IrCu6Al (R-3m) (-2% biaxial strain in the (0001) plane) was studied in PBE, where its density of states within about 0.2 eV of the Fermi energy equals 0.502 states/eV per atom.
Within PBE, Mg10GeBi (C2) ((001) plane strained biaxially by +2.4%, remaining dimensions unchanged) is found to have a density of states within about 0.4 eV of the Fermi energy of 0.448 states/eV per atom and an average in-plane stress (tensile positive) of 1.903 GPa.
CSiO4 (F-43m) was studied in SevenNet-0+D3(BJ) (machine-learned potential), where its compression modulus equals 198 GPa.
Within MACE-MPA-0 (machine-learned potential), Nb3Ti (P2/m) is found to have a mean atomic volume of 18 Å³/atom.
Within RPBE, ScGa5N6 (Cm) (remark: doubtful: it includes the strain energy of another functional's geometry) is found to have a heat of formation of -0.5 eV atom⁻¹.
Within PBEsol, B2 MnNi (Pm-3m) (remark: without LO-TO splitting) is found to have a highest Γ-point phonon frequency of 258 1/cm.
WTaZrSi6 (P2) was studied in PET-OMAD-S (machine-learned potential), where its heat of formation equals -0.5 eV atom⁻¹.
3R-MoS2 (R3m) ([0001] axis strained uniaxially by +1%) was studied in PBE+D3(BJ), where its mean strain normal to the load axis equals -0.050 %.
Within PBE+D3(BJ), LaSbN2Cl2 (Pmm2) is found to have a volumetric mass density of 4.531 g cm⁻³, an average distance from each atom to its closest neighbor of 2.370 angstrom, a lattice constant a of 3.705 angstrom, a b lattice parameter of 4.132 angstrom, a unit-cell parameter c of 8.607 angstrom and a mean distance between the chlorine site and the 2 closest atoms of 2.731 angstrom.
Within PBE+U, VCo2O5 (Cmc21) is found to have a mean atomic volume of 12 Å³/atom.
Within PBEsol, Si2GeSn (P3m1) (under uniaxial strain of -2.25% in the [1-100] direction, other dimensions fixed) is found to have a density of states within about 0.2 eV of the Fermi energy of 0.140 states/eV per atom, a total energy per atom referenced to zero strain of 4.101 meV/atom and a σ (uniaxial, tension positive) of -2.460 GPa.
Within EAM (force field), Al5Mo3 (P4/mmm) is found to have a compression modulus of 68 GPa.
In2GaAlO6 (R3) was studied in SevenNet-l3i5+D3(BJ) (machine-learned potential), where its mean atomic volume equals 11 Å³/atom.
Cu3Au-type PtNi3 was studied in SevenNet-l3i5 (machine-learned potential), where its polycrystalline longitudinal sound velocity equals 4.981 km s⁻¹, its transverse wave speed cT in a polycrystalline solid equals 2.458 km s⁻¹ and its Debye temperature from elastic constants equals 357.4 K.
Within r2SCAN, VSeTe (P-6m2) (P-6m2 ordering, 30% unlike pairs) is found to have a density of states within about 0.4 eV of the Fermi energy of 0.403 states/eV per atom, a spin polarisation in the vicinity of the Fermi level of 3.63 % and a largest atomic spin magnetic moment of 1.173 μB.
Within LDA+U, MgFeO2 (R-3m) is found to have a net magnetic moment μ of 1.0 μ_B/atom.
Ga3AsSb2 (P3m1) ([1-100] axis strained uniaxially by +2.4%) was studied in PBE, where its theoretical electronic band gap equals 0.0 eV.
Ni8GeSi7 (Cm) ((001) in-plane biaxial strain of -0.8%) was studied in r2SCAN, where its mean atomic volume equals 12 Å³/atom.
Within TPSS, CsInI4 (Cmmm) is found to have a theoretical electronic band gap of 1.3 eV.
Within PBE, Pb3Si2C (I-4m2) is found to have a compression modulus of 50 GPa.
Within PBEsol+D3, Ga2SeS (P63mc) ([1-100] axis strained uniaxially by -2%) is found to have a me* of 0.41 mₑ.
Within WC, MoNb7N8 (P2/m) is found to have a theoretical electronic band gap of 0.0 eV.
Within r²SCAN+D4, Sb8Te3Se9 (Pm) is found to have a theoretical electronic band gap of 0.7 eV.
An atomically thin sheet of ScTeCl (in-plane strain: +3%, biaxial) was studied in PET-MAD-S 1.6 (machine-learned potential), where its wavenumber of the lowest-lying optical phonon at the Brillouin zone centre (negative if imaginary) equals 115.2 1/cm.
Within PBE, Co7PtGe7Si (Cm) ((010) in-plane biaxial strain of -2%) (remark: doubtful) is found to have a density of states within about 0.4 eV of the Fermi energy of 0.606 states/eV per atom.
Within revPBE, CuFeCl4 (Cmmm) is found to have a net magnetic moment μ of 0.7 μ_B/atom.
L12 TiPd3 (Pm-3m) was studied in r2SCAN, where its mean atomic volume equals 15 Å³/atom. In the lab, it shows a volume of 13.94 Å³/atom (diffraction).
Hg2Mg2SeTe3 (Fmm2) was studied in PBE, where its heat of formation equals -0.6 eV atom⁻¹.
Within SevenNet-0 (machine-learned potential), FeNi3 (R-3m) ((0001) in-plane biaxial strain of -1%) is found to have a mean atomic volume of 11 Å³/atom. Measurements on unstrained FeNi3 (Pm-3m) find a volume of 11.14 Å³/atom (diffraction).
Within SevenNet-l3i5 (machine-learned potential), Ca4BaSi3 (P4/mmm) is found to have an elastic stiffness constant C44 of 19.05 GPa, a ν_VRH of 0.285, a polycrystalline longitudinal sound velocity of 4.895 km s⁻¹, a transverse wave speed cT in a polycrystalline solid of 2.686 km s⁻¹ and a Debye temperature from elastic constants of 286.4 K.
Pb2SSe (P4/nmm) was studied in r2SCAN, where its lattice constant a equals 4.297 angstrom, its unit-cell parameter c equals 12.17 angstrom, its volumetric mass density equals 7.762 g cm⁻³ and its average distance from each atom to its closest neighbor equals 2.991 angstrom.
NiFe2MnO6 (P-1) was studied in PBE+U, where its net magnetic moment μ equals 0.1 μ_B/atom.